DFT (PBEsol) predicts that CuNa4KO2Se (P4/mmm) (remark: without LO-TO splitting) has a highest-frequency Γ mode without LO–TO splitting of 654 cm⁻¹.
HSE06 hybrid DFT gives ScYC (P2/m) a density of states N(E) averaged over approximately EF ± 0.4 eV of 0.464 states/eV per atom, a highest zone-center phonon frequency of the computed cell of 554.3 cm⁻¹ and a ΔH_mix relative to Y2C (R-3m) and Sc2C (R-3m) of 26.31 meV per atom.
DFT (PBEsol) predicts that Ni3Sc2Y (P4/mmm) has an intrinsic resistivity at 300 K of 12.6 μΩ·cm.
HSE06 hybrid DFT predicts that Cd2PbRb2Te4 (C2/m) has a lowest optical-branch frequency at the BZ center (negative for an imaginary mode) of 29.96 cm⁻¹.
r2SCAN meta-GGA gives Na2CuPS4 (I-4) (remark: doubtful) an orientationally averaged effective hole mass (harmonic average) of 1.816 m_e.
MACE-MPA-0 (machine-learned potential) gives AlCa3O (Pm-3m) (remark: without LO-TO splitting) a highest-frequency Γ mode without LO–TO splitting of 260 cm⁻¹.
AM05 predicts that InCuAgSc (F-43m) has a density of states N(E) averaged over approximately EF ± 0.2 eV of 0.376 states/eV per atom and a mean Fermi speed of 5.970 10⁵ m/s.
DFT-LDA gives PbI2 (Cmc21) a volume per atom of 39.1 A^3/atom. In experiments on PbI2 (R-3m), the volume is 41.84 Å³/atom (diffraction).
PET-OMat-S (machine-learned potential) predicts that Zn2HgMgSe4 (P3m1) (remark: without LO-TO splitting) has a highest-frequency Γ mode without LO–TO splitting of 297 cm⁻¹.
PET-OMAD-S (machine-learned potential) gives Rb4CsICl4 (Imm2) a volume per atom of 39.0 A^3/atom.
DFT (PBEsol) gives NiRhFe (I4mm) a total magnetic moment per atom of 1.09 μB/atom.
HSE06 hybrid DFT gives W2Co6AlCu3 (I4mm) (remark: doubtful: the cell isn't fully relaxed) a volume per atom of 12.7 A^3/atom.
r²SCAN+D3(BJ)-ATM+SOC gives Rh3P3I5F (P31m) a computed Eg of 0.00 eV.
DFT (PBEsol) gives VCdAg2Te4 (I-42m) (-1.5% [001] uniaxial strain, lateral dimensions fixed) a total magnetic moment per atom of 0.12 μB/atom.
HSE06 hybrid DFT gives PtFrF6 (R-3m) (ε_biax = +2% in the (0001) plane) (remark: doubtful: the cell isn't fully relaxed) a computed Eg of 0.00 eV.
LAK predicts that HgTl2PbBr4 (C2/m) (remark: doubtful: it includes the strain energy of another functional's geometry) has an E_form of -1.10 eV per atom.
r2SCAN meta-GGA gives GeSiC2 (R3m) (at a pressure of 20 GPa) a volume per atom of 10.6 A^3/atom.
rVV10 predicts that TiZrHfS6 (P3m1) (+1.5% [11-20] uniaxial strain, lateral dimensions fixed) (remark: doubtful: the cells may differ in a second way, such as a distortion that only some of them made, so their differences needn't come from the stated change) has a computed Eg of 0.41 eV.
PET-MAD-S 1.6 (machine-learned potential) predicts that Sn5In3Ag2Au2 (Fmm2) has an E_form of -0.05 eV per atom.
r2SCAN meta-GGA gives KSnBr3 (R3c) a volume per atom of 38.7 A^3/atom.
GFN1-xTB (tight binding) predicts that Ga3BP4 (R3m) has a B0 of 83 GPa.
HSE06 hybrid DFT gives Zn3SeTe2 (Pmm2) a computed minimum direct energy gap of 1.878 eV.
HSE06 hybrid DFT gives GaAgMg2Te4 (I-42m) (ε_[001] = +1.5%, uniaxial) a volume per atom of 32.5 A^3/atom.
DFT (PBEsol) predicts that RbNaHgF6 (P312) (on the lattice of CsNaHgF6) has a density of states N(E) averaged over approximately EF ± 0.2 eV of 1.231 states/eV per atom.